Calculated properties

At the DFT (PBEsol) level, an ultrathin sheet of ordered WTe0.25S1.75 (remark: doubtful: the gap is so narrow that the bands may be crossed or inverted) shows a computed E_gap of 0.1 eV.

According to DFT (r2SCAN), Nb4AsN3 (C2, monoclinic) has a computed E_gap of 0.0 eV.

According to DFT (r2SCAN), Y2Sc4In2CN7 (Fdd2) (far pair) has a pair association energy (negative favors association) of -0.013 eV.

According to DFT (PBEsol), Mg3ZnGe4Te12 (Pm) has a mean atomic volume of 29 A^3/atom.

According to DFT (r2SCAN), an ultrathin sheet of LiNH2O3 (P21/c, monoclinic) (1 layer) has an average electron effective mass of 2.98 m₀.

At the DFT (PBE) level, GeO2 (001) (P43212, tetragonal) (7.3 Å film) shows an E_vac − E_VBM of 8.1 eV.

At the HSE06@PBE level, M'-YTaO4 (010) (P2/c, monoclinic) (16.3 Å film) shows an E_vac − E_VBM of 8.8 eV.

At the DFT (PBE) level, PtNiGe2 (010) (Pmc21, orthorhombic) (6.1 Å film) shows a WF of 4.7 eV.

At the SevenNet-l3i5 (machine-learned potential) level, the (001) surface of monoclinic HfO2 (P21/c) (7.8 Å film) (remark: doubtful: the cells may differ in a second way, such as a distortion that only some of them made, so their differences needn't come from the stated change) shows a specific surface energy of 1.2 J/m2.

According to PBEsol+D3, CdCl2 (R-3m, rhombohedral) has a computed E_g^dir of 3.665 eV. As measured, CdCl2 (R-3m) has a band gap of 6.4 eV (single crystal, near-normal-incidence reflectance).

According to DFT (PBEsol), MnSe (C2/m) (under +2% of biaxial strain in the (11-20) plane) has a maximum local spin moment of 4.091 μ_B.

According to DFT (PBEsol), ScInAlN3 (P3m1) has a hole effective mass m_h* harmonically averaged over directions of 0.696 m₀, a Hill shear modulus of 127.2 GPa, a VRH-averaged elastic modulus E of 318.3 GPa, a second-order elastic constant C11 of 405.1 GPa and a second-order elastic constant C12 of 134.3 GPa.

At the DFT (r2SCAN) level, a hafnium-for-tantalum substitution (6-fold site) in Ta2VN3 (P-6, hexagonal) (16.7% Hf) shows an a-axis lattice constant of 5.128 Å, a cell length c of 2.852 Å, an average bond length at the dopant site (6 nearest neighbors) of 2.179 Å and a per-atom volume change ΔV/V_0 of 1.004 %.

At the DFT (r2SCAN) level, pyrite-type OsS2 (001) (11.2 Å film) shows a ⟨d_NN⟩ of 2.254 Å, a vertical distance between the film's topmost and bottommost nuclei of 9.694 Å and a shortest interatomic contact of 2.216 Å.

According to DFT (PBEsol), InBPAs (P3m1, trigonal) has an electronic density of states near the Fermi level (within about 0.4 eV) of 0.103 states/eV per atom.

According to DFT (PBEsol), OsRu3GeSn3 (P1, triclinic) has a density of 11.75 g/cm3, a ⟨d_NN⟩ of 2.558 Å, an a-axis lattice constant of 5.055 Å, a unit-cell edge length b of 5.078 Å, a cell length c of 5.079 Å and an average nearest-neighbor distance around Ru (CN = 13) of 2.903 Å.

At the DFT (PBE) level, ordered Al0.25In0.75N (Pm-3m, cubic) (remark: doubtful: it includes the strain energy of another functional's geometry) shows an excess enthalpy over a mechanical mixture of Fm-3m AlN and Fm-3m InN of 200.9 meV atom⁻¹.

At the DFT (r2SCAN) level, InGa3As4 (Amm2) shows an a-axis lattice constant of 4.082 Å, a unit-cell edge length b of 8.185 Å and a cell length c of 11.57 Å.

At the DFT (PBEsol) level, MgZrN2 (11-20) (R-3m, rhombohedral) (9.7 Å film) shows a computed E_g^dir of 1.570 eV.

According to DFT-LDA, SnSi2Ge3 (11-20) (P3m1, trigonal) (8.1 Å film, hydrogen-capped) has an electron affinity (EA) of 3.2 eV.

At the DFT (PBEsol) level, NbMn (010) (Cmmm, orthorhombic) (8.9 Å film) shows a magnetic moment of 0.3 μ_B/atom.

At the DFT (PBE) level, the (110) surface of rock-salt ZnO (Fm-3m) (9.2 Å film) shows a specific surface energy of 1.4 J/m2.

According to DFT (PBE), the (110) surface of zinc-blende FeN (F-43m) (7.5 Å film) (remark: doubtful) has a WF of 5.1 eV.

At the rSCAN level, an ultrathin sheet of CrSiTeS2 (remark: not the ground state; doubtful: it includes the strain energy of another functional's geometry) shows an alloy formation energy referenced to the corresponding CrSiTe3 and CrSiS3 sheets of 25.43 meV atom⁻¹.

At the DFT (PBE) level, Fe4Co (001) (I4/mmm, tetragonal) (7.1 Å film) shows a magnetic moment of 2.6 μ_B/atom.

At the vdW-DF-cx level, an ultrathin sheet of ordered Sn0.5Ge0.5SSe (remark: doubtful) shows an electron affinity (EA) of 5.8 eV.

At the DFT (PBEsol) level, Ni2MgSn (110) (Fm-3m, cubic) (8.6 Å film) shows a specific surface energy of 1.2 J/m2.

At the PBE+D3(BJ) level, a sheet of WTe2 (Pmn21) (2 layers) shows an energy of cleavage of 0.6 J/m2.

At the DFT (PBEsol) level, NaAlSi (100) (P4/nmm, tetragonal) (4.1 Å film) shows a specific surface energy of 0.7 J/m2.

At the DFT (PBE) level, β-Sn3N4 shows a mean atomic volume of 17 A^3/atom.

According to LDA (VWN), HfTa2Ge4Si2 (P2, monoclinic) (remark: doubtful: it includes the strain energy of another functional's geometry) has an excess enthalpy over a mechanical mixture of C222 Ta3Ge4Si2 and C222 Hf3Ge4Si2 of -14.37 meV atom⁻¹.

According to MACE-MPA-0 (machine-learned potential), a neutral hydrogen interstitial defect in 4H-Ge (P63/mmc, hexagonal) (32-atom cell, from the pure elements) has a formation energy of 1.2 eV.